DFT results

Compound; Space group; Theory; Remark; Result; experiment
GdMg8Ru; P4/mmm; DFT (r2SCAN); the magnetic order is undecided; "largest atomic magnetic moment 7.12 μB; magnetic polarization J 0.00 T; magnitude of the spin polarization at the Fermi level 0.0 %; energy by which FM order is favored over the best competing order -1 meV per magnetic atom"; -
Cu3O4; P21/c; DFT (r2SCAN); -; "largest atomic magnetic moment 0.21 μB; magnetic polarization J 0.12 T; magnitude of the spin polarization at the Fermi level 51 %; energy by which FM order is favored over the best competing order 8.2 meV per magnetic atom"; -
TlMn2AsS; #107; DFT (r2SCAN); -; "largest atomic magnetic moment 3.87 μB; magnetic polarization J 0.00 T; energy by which FM order is favored over the best competing order -488 meV per magnetic atom"; -
K2Fe3Se4; Ibam; DFT (r2SCAN); -; "largest atomic magnetic moment 3.25 μB; magnetic polarization J 0.00 T; energy by which FM order is favored over the best competing order -117 meV per magnetic atom"; "KFe1.5Se2 (alloy, 122 structure, rhombic Fe-vacancy order): ordered moment = 2.8 μB (for Fe, approximate; stripe order, phase in semiconducting K0.85Fe1.54Se2, neutron scattering)"
Fe4ZrMg; #216; DFT (r2SCAN); -; "largest atomic magnetic moment 2.51 μB; magnetic polarization J 1.07 T; magnitude of the spin polarization at the Fermi level 70 %; energy by which FM order is favored over the best competing order 65 meV per magnetic atom"; -
CrV2N3; R-3m; DFT (PBE); -; "largest atomic magnetic moment 0.92 μB; magnetic polarization J 0.00 T; magnitude of the spin polarization at the Fermi level 0.0 %; energy by which FM order is favored over the best competing order -30 meV per magnetic atom"; -
RbFeO2; Ima2; r2SCAN+U+rVV10; -; "largest atomic magnetic moment 3.66 μB; magnetic polarization J 0.00 T; energy by which FM order is favored over the best competing order -342.5 meV per magnetic atom"; RbFeO2 (Pbca): ordered moment = 3.925 μB (for Fe, neutron powder diffraction)
CrRbH2O; #40; DFT (r2SCAN); -; "largest atomic magnetic moment 1.98 μB; magnetic polarization J 0.00 T; energy by which FM order is favored over the best competing order -109 meV per magnetic atom"; -
NiGeSe3; R-3; r2SCAN+rVV10; -; "largest atomic magnetic moment 0.91 μB; magnetic polarization J 0.11 T; magnitude of the spin polarization at the Fermi level 100 %; energy by which FM order is favored over the best competing order 16 meV per magnetic atom"; -
MnO2; #162; r2SCAN+U; -; "largest atomic magnetic moment 2.58 μB; magnetic polarization J 0.00 T; energy by which FM order is favored over the best competing order -29 meV per magnetic atom"; MnO2 (rutile, P42/mnm): ordered moment = 2.34 μB (for Mn, neutron scattering)
Cs3NiO6; #2; r2SCAN+U; -; "largest atomic magnetic moment 0.81 μB; magnetic polarization J 0.15 T; energy by which FM order is favored over the best competing order 7.6 meV per magnetic atom"; -
VKS2; #122; DFT (PBE); -; "largest atomic magnetic moment 1.64 μB; magnetic polarization J 0.22 T; magnitude of the spin polarization at the Fermi level 100 %; energy by which FM order is favored over the best competing order 65 meV per magnetic atom"; -
CePO4; #63; r2SCAN+U; the magnetic order is undecided; "largest atomic magnetic moment 0.95 μB; magnetic polarization J 0.17 T; energy by which FM order is favored over the best competing order 0.0 meV per magnetic atom"; -
GdLiSiSe4; #62; DFT (r2SCAN); the magnetic order is undecided; "largest atomic magnetic moment 6.99 μB; magnetic polarization J 0.00 T; energy by which FM order is favored over the best competing order 0.0 meV per magnetic atom"; -
MgNi2WN4; I4/mmm; DFT (r2SCAN); -; "largest atomic magnetic moment 1.21 μB; magnetic polarization J 0.00 T; magnitude of the spin polarization at the Fermi level 0.0 %; energy by which FM order is favored over the best competing order -224 meV per magnetic atom"; -
MnFeO5As; #15; DFT (r2SCAN); -; "largest atomic magnetic moment 4.05 μB; magnetic polarization J 0.00 T; magnitude of the spin polarization at the Fermi level 100 %; energy by which FM order is favored over the best competing order -90 meV per magnetic atom"; -